With DFT-r2SCAN, we obtain for CoZn (Fd$\bar{3}$m) a ρ$_{calc}$ of 8.48 g/cc, a cohesive energy of 3.06 eV atom⁻¹ and a total DOS at the Fermi energy of 0.443 per eV per atom. With HSE06 with spin-orbit coupling, we obtain for Cs$_2$PtP$_2$ (Cmcm) a theoretical E$_{gap}$ of 1.7 eV. Calculations on FeIn$_2$GaO$_6$ (P$\bar{6}$m2) with r2SCAN+U yield a ρ$_{calc}$ of 6.42 g/cc and a formation energy ΔE$_{cp}$ relative to the most competing phases of 6 meV/atom. Calculations on Al3VO6 (R32) with r2SCAN+U yield a ΔH$_f$ of -3.1 eV atom⁻¹. Calculations on trirutile-type Li$_2$TiF$_6$ with the RPA on the volume (on PBEsol's orbitals) yield a RPA equilibrium volume of 10.62 Å³ per atom. In the lab, Li2TiF6 (P42/mnm) shows a volume of 10.64 Å³/atom (diffraction). Calculations on NbIBr3 (P-1) with DD-r2SCANH with spin-orbit coupling yield a theoretical E$_{gap}$ of 1.6 eV. Calculations on AgAlO$_2$ (Pna2$_1$) with DFT-r2SCAN yield a ΔH$_f$ of -2.1 eV atom⁻¹. With r2SCAN+rVV10, we obtain for LiAgFe$_2$Te$_4$ (I$\bar{4}$2m) a total magnetic moment per atom of 0.0 μ_B/atom. With DFT-HSE06, we obtain for Bi$_3$O$_4$Cl (P4/mmm) a theoretical E$_{gap}$ of 1.9 eV. Experimentally, Bi3O4Cl (C2/c) has an optical gap of 2.79 eV (powder, indirect). Calculations on RbTlH$_2$ (Cmcm) with DFT-r2SCAN yield a V/N of 24 Å³ per atom. Calculations on Co$_2$F$_7$ (P$\bar{1}$) with r2SCAN+U (remark: the magnetic order is undecided) yield a largest site-resolved magnetic moment of 3.27 μB, a μ$_{0M}$ of 0.10 T and an energetic preference for ferromagnetism over the lowest-lying alternative ordering of -131 meV per magnetic atom. With DFT-PBEsol, we obtain for K$_2$NbP$_2$ (Ibam) (remark: the magnetic order is undecided) a total magnetic moment per atom of 0.0 μ_B/atom.